Al5 Cu2 (space group #139), -2.25% biaxial strain in the (100) plane by SevenNet-0 (machine-learned potential) → atomic volume 14.8 Å3/atom
Hf2 Ni1 Pt1 Si2 (space group #160) by mBEEF → atomic volume 16.8 Å3/atom
Cd2ZnS2Se (space group P3m1) by r2SCAN → atomic volume 24.5 Å3/atom
Bi2 O1 Sc2 (space group #123), at 8 GPa by MACE-MPA-0 (machine-learned potential) → atomic volume 20.8 Å3/atom
C2 Pd2 Pt1 (space group #5), -4.5% biaxial strain in the (010) plane by HSE06 → atomic volume 12.0 Å3/atom
Co2 Ni1 Pt1 (space group #123), -2.4% biaxial strain in the (001) plane by PET-OMat-S (machine-learned potential) → atomic volume 11.8 Å3/atom
C10H4F3NO2S (space group #14), at 8 GPa by HSE06+D3(BJ) → atomic volume 8.5 Å3/atom [experiment: C10H4F3NO2S (P21/c) at ambient pressure: volume 11.35 Å³/atom (120 K, diffraction)]
As1 B4 N1 P2 (space group #156), at 5 GPa by PET-MAD-S 1.6 (machine-learned potential) → atomic volume 10.5 Å3/atom
Ag1 La1 N1 Zr1 (space group #63), +2% biaxial strain in the (100) plane by PET-MAD-S 1.6 (machine-learned potential) → atomic volume 20.3 Å3/atom
C2 Cd1 Ge1 Zr4 (space group #187) by PBEsol → atomic volume 17.0 Å3/atom
S2 Se2 Ti1 W1 (space group #164), +0.5% biaxial strain in the (0001) plane by GFN1-xTB (tight binding) (remark: doubtful: it relaxed to a cell whose proportions differ from the given one's by over 8%) → atomic volume 17.7 Å3/atom
Cu3 In1 O12 V4 (space group #204) by PET-OMat-S (machine-learned potential) → atomic volume 10.2 Å3/atom
ordered HgS0.25Te0.75 (space group #215) by PET-OMat-S (machine-learned potential) → atomic volume 34.3 Å3/atom
Ag2 S3 Si1 (space group #9) by PBEsol → atomic volume 20.4 Å3/atom
Cd1 Hg2 S4 Zn1 (space group #5) by r2SCAN → atomic volume 24.1 Å3/atom
MgCu2ZnO4 (space group Pmm2), Pmm2 order with 67% unlike pairs by PBEsol → atomic volume 10.8 Å3/atom
Ca2 Mo2 N1 O5 (space group #123) by PBEsol → atomic volume 11.9 Å3/atom
Ga2 Ir2 Ni1 Si1 Ti3 (space group #38) by r2SCAN → atomic volume 14.3 Å3/atom
Ag1 Co1 Sb6 (space group #148) by PET-OMat-S (machine-learned potential) → atomic volume 25.1 Å3/atom
Ga1 Pt1 Sr1 (space group #198) by PET-OMat-S (machine-learned potential) → atomic volume 25.7 Å3/atom
Pd2 Ru1 Si5 Ti1 (space group #156) by PBEsol → atomic volume 15.7 Å3/atom
Fe5 Ni1 Pt4 (space group #123), -1.5% uniaxial strain along [001] by PET-OMat-S (machine-learned potential) → atomic volume 12.8 Å3/atom
S2 V1 (space group #166) by r2SCAN+rVV10 (remark: not the ground state; doubtful) → atomic volume 18.7 Å3/atom
Ga5 In1 P6 (space group #25) by PBEsol → atomic volume 20.9 Å3/atom